Calculated properties

According to HSEsol, tetragonal Mg$_2$Ir$_4$InGe$_3$ (P$\bar{4}$m2) has a mean atomic volume of 17.2 A^3/atom.
At the HSE06 level, tetragonal LaSiBi$_2$ (P4/mmm) shows a mean atomic volume of 27.4 A^3/atom.
According to r2SCAN, rhombohedral SnGe$_3$Si$_{10}$ (R3m) (-1% biaxial strain in the (0001) plane) has a mean atomic volume of 21.2 A^3/atom.
According to PBEsol, Sc6AsN5 (P31m) (+0.5% biaxial strain in the (0001) plane) has a mean atomic volume of 15.4 A^3/atom.
At the PBEsol level, trigonal Rb$_2$LiCrI$_6$ (P$\bar{3}$m1) shows a mean atomic volume of 37.0 A^3/atom.
According to HSE06+D3(BJ), C6H11F6N2P (P21/c) has a mean atomic volume of 9.7 A^3/atom. Experiment gives it a volume of 9.88 Å³/atom (173 K, diffraction).
At the PET-OMat-S (machine-learned potential) level, monoclinic Zr$_2$Ta$_2$NbNi (C2/m) shows a mean atomic volume of 18.9 A^3/atom.
According to PBEsol, monoclinic Ti$_3$Al$_7$ (C2/m) (-2.4% biaxial strain in the (001) plane) has a mean atomic volume of 15.1 A^3/atom.
According to HSE06+D3(BJ), CH2ClI (Pna21) has a mean atomic volume of 19.5 A^3/atom. Experimentally, it has a volume of 20.71 Å³/atom (180 K, diffraction).
At the r2SCAN+SOC level, orthorhombic Sr$_2$Cu$_3$O$_5$ (Cmmm) (+2% biaxial strain in the (010) plane) shows a mean atomic volume of 13.5 A^3/atom.
At the r2SCAN level, In3Al2N5 (R-3m) shows a mean atomic volume of 10.9 A^3/atom.
According to rev-vdW-DF2, cubic TiRuFeGe (F$\bar{4}$3m) has a mean atomic volume of 13.0 A^3/atom.
According to r2SCAN, cubic ordered In$_{0.5}$Ga$_{0.5}$As (Fd$\bar{3}$m) has a mean atomic volume of 20.9 A^3/atom.
At the rev-vdW-DF2 level, trigonal Nb$_3$TeI$_7$ (P3m1) (-0.8% uniaxial strain along [11-20]) shows a mean atomic volume of 31.6 A^3/atom.
According to r2SCAN, MgIn2SeSTe2 (P1) (P1 order with 67% unlike pairs) has a mean atomic volume of 31.8 A^3/atom.
According to WC, cubic NaSrSnBiO$_6$ (F$\bar{4}$3m) has a mean atomic volume of 14.4 A^3/atom.
At the PET-OMat-S (machine-learned potential) level, tetragonal SmTi$_2$FeN (P4/mmm) (at 3 GPa) shows a mean atomic volume of 16.0 A^3/atom.
At the OFR2 level, MgTaO2 (C2/m) shows a mean atomic volume of 9.9 A^3/atom.
At the PBEsol level, cubic Cr$_3$Pd (Pm$\bar{3}$n) shows a mean atomic volume of 12.2 A^3/atom.
According to HSE06, tetragonal Zn$_2$InSn$_2$ (I4/mmm) has a mean atomic volume of 23.9 A^3/atom.
According to PET-OMAD-S (machine-learned potential), cubic gallium antimonide (GaSb) (Pa$\bar{3}$) has a mean atomic volume of 26.0 A^3/atom.
According to vdW-DF-cx, rhombohedral Li$_2$HCl (R$\bar{3}$m) (+1% biaxial strain in the (0001) plane) has a mean atomic volume of 13.5 A^3/atom.
At the r2SCAN level, triclinic SrVSbO$_6$ (P$\bar{1}$) (P-1 order with 67% unlike pairs) shows a mean atomic volume of 14.0 A^3/atom.
According to HSEsol, tetragonal Gd$_3$S$_2$F$_4$ (I4/mmm) (+3% uniaxial strain along [001]) has a mean atomic volume of 16.4 A^3/atom.